As30Sb8Si16Te9 in P-3, no. 147 was studied in r²SCAN+rVV10, where its enthalpy of formation equals -0.1 eV atom⁻¹. Within r²SCAN, KLiMoO4 in P6_3, no. 173 is found to have an enthalpy of formation of -2.3 eV atom⁻¹. TiCo2As in Fm-3m was studied in r²SCAN, where its enthalpy of formation equals -0.3 eV atom⁻¹. Within r²SCAN, Be4CaPt4 in I4/mmm, no. 139 is found to have an enthalpy of formation of -0.8 eV atom⁻¹. Experimentally, As2Si (Pbam) has a formation enthalpy of -11.1 kJ/mol (298 K, direct synthesis drop calorimetry). Within r²SCAN+rVV10, As2Si in P-3m1, no. 164 is found to have an enthalpy of formation of 0.1 eV atom⁻¹. Zn3Zr5 in P6_3/mcm, no. 193 was studied in PBE, where its enthalpy of formation equals -0.2 eV atom⁻¹. Cu2GaLa in Pmma, no. 51 (no spin) was studied in r²SCAN+rVV10, where its enthalpy of formation equals -0.4 eV atom⁻¹. CoPdZn2 in Fm-3m, no. 225 was studied in PBEsol, where its enthalpy of formation equals -0.2 eV atom⁻¹. BaO4Sr in P4/mmm, no. 123 was studied in r²SCAN+rVV10, where its enthalpy of formation equals -2.1 eV atom⁻¹. Within r²SCAN, Ta2FePtSn2 in R3m (no spin) is found to have an enthalpy of formation of -0.3 eV atom⁻¹. Within LDA, CeGe2Ir2 in P4/nmm, no. 129 is found to have an enthalpy of formation of -0.8 eV atom⁻¹. NaPtSb in P213 was studied in r²SCAN, where its enthalpy of formation equals -0.5 eV atom⁻¹. Within r²SCAN+rVV10, Zn(IO3)2 in P21 is found to have an enthalpy of formation of -0.7 eV atom⁻¹. EuO4S in P4/n, no. 85 was studied in r²SCAN+rVV10, where its enthalpy of formation equals -2.3 eV atom⁻¹. Within HSE06, Bi2O4RbTl in C2, no. 5 is found to have an enthalpy of formation of -1.1 eV atom⁻¹. Within PBE, KPb2 in P63/mmc is found to have an enthalpy of formation of -0.2 eV atom⁻¹. As measured, INaO4 (I41/a) has a formation enthalpy of -429.3 kJ/mol (298.15 K). INaO4 in P2/c, no. 13 was studied in r²SCAN, where its enthalpy of formation equals -0.7 eV atom⁻¹. BaPbZn in P6_3/mmc, no. 194 was studied in r²SCAN, where its enthalpy of formation equals -0.6 eV atom⁻¹. Ga2PtRh in P2_1, no. 4 was studied in r²SCAN, where its enthalpy of formation equals -0.7 eV atom⁻¹. Br5RbSn2 in I4/mcm, no. 140 was studied in r²SCAN+rVV10, where its enthalpy of formation equals -1.2 eV atom⁻¹. Within r²SCAN, La2Ni6Be11 in R-3m is found to have an enthalpy of formation of -0.2 eV atom⁻¹. Within r²SCAN+rVV10, Cl6CuPdRb2 in P2_1, no. 4 is found to have an enthalpy of formation of -1.4 eV atom⁻¹. Cl6MoW in P-31m, no. 162 was studied in r²SCAN+U+rVV10, where its enthalpy of formation equals -1.2 eV atom⁻¹. KSnY in Pnma, no. 62 (no spin) was studied in PBE, where its enthalpy of formation equals -0.4 eV atom⁻¹.